Computed values

At the HSE06 hybrid DFT level, CeV$_2$F$_8$ in C2/m shows a computed band gap of 0.00 eV.
At the r2SCAN meta-GGA level, CsTlIrF6 in P312 shows a computed band gap of 0.46 eV.
According to HSE06 hybrid DFT, Cs$_2$RbBr$_3$ in P-3m1 has a computed band gap of 5.54 eV.
At the HSE06 hybrid DFT level, Na$_3$Li(CO$_3$)$_2$ in C2/m shows a computed band gap of 6.29 eV.
At the HSE06 hybrid DFT level, LaW4O12 in Im-3m shows a computed band gap of 0.00 eV.
According to r2SCAN meta-GGA, SrNiRh$_2$Ga$_4$ in R-3m has a computed band gap of 0.00 eV.
According to r2SCAN meta-GGA, Ca2Pd3Zn in R-3m has a computed band gap of 0.00 eV.
At the r2SCAN meta-GGA level, Ba2Pt2Ga3Sn in Cm shows a computed band gap of 0.00 eV.
At the GW (G₀W₀@r²SCAN) level, ZnAl$_2$GeN$_4$ in I-42m shows a computed band gap of 4.63 eV.
At the HSE06 hybrid DFT level, K$_3$Mg$_2$CdCl$_9$ in P-3m1 shows a computed band gap of 4.87 eV.
At the HSE06 hybrid DFT level, 4H-PbI$_2$ shows a computed band gap of 2.94 eV. Experiment gives PbI2 (P63mc) an optical gap of 2.55 eV (nanostructure, 4 nm, 4 K, exciton photoluminescence peak wavelength).
At the r2SCAN meta-GGA level, Hf$_2$ZrAs$_2$ in P4/mbm shows a computed band gap of 0.00 eV.
According to HSE06 hybrid DFT, GaBrCl in C2/m has a computed band gap of 3.95 eV.
According to r2SCAN meta-GGA, Cu$_4$SBr$_3$ in Pmn2$_1$ has a computed band gap of 0.00 eV.
According to HSE06 hybrid DFT, Ba$_3$PuSe$_7$ in Imm2 has a computed band gap of 1.14 eV.
According to HSE06 hybrid DFT, BaSF$_6$ in C2 has a computed band gap of 6.06 eV.
According to HSE06 hybrid DFT, KCeMnTe3 in Cmcm has a computed band gap of 2.31 eV.
At the r2SCAN meta-GGA level, IrPd$_3$Ge$_4$ in Pm shows a computed band gap of 0.00 eV.
At the HSE06 hybrid DFT level, Sr$_2$LuPaO$_6$ in P2$_1$/c shows a computed band gap of 5.36 eV.
At the HSE06 hybrid DFT level, Rb2AsO3F in Pnma shows a computed band gap of 5.55 eV.
According to HSE06 hybrid DFT, LaMnInS3 in Pnma has a computed band gap of 2.09 eV.
At the HSE06 hybrid DFT level, K$_3$RhF$_6$ in C2/m shows a computed band gap of 4.72 eV.
According to r2SCAN meta-GGA, SrAg$_2$SnF$_8$ in P2/m has a computed band gap of 1.81 eV.
At the HSE06 hybrid DFT level, CH$_3$Br in Cmc2$_1$ shows a computed band gap of 5.95 eV.
According to HSE06 hybrid DFT, Hg2SnSiP4 in I-4 has a computed band gap of 1.17 eV.
At the HSE06 hybrid DFT level, Na3Ce2PaS6 in C2/m shows a computed band gap of 0.00 eV.
According to HSE06 hybrid DFT, In$_3$AsP$_2$ in Cc has a computed band gap of 1.07 eV.
According to r2SCAN meta-GGA, TlSrRhF$_6$ in Imma has a computed band gap of 1.38 eV.
At the r²SCAN+rVV10 level, C$_{11}$H$_9$CuIN$_3$O in P-1 shows a computed band gap of 1.31 eV.
At the HSE06 hybrid DFT level, RbSbSiS$_4$ in P2$_1$/m shows a computed band gap of 2.54 eV.
At the HSE06 hybrid DFT level, RaReF6 in R-3m shows a computed band gap of 4.08 eV.
At the HSE06 hybrid DFT level, LaYCu$_2$O$_4$ in P-3m1 shows a computed band gap of 3.87 eV.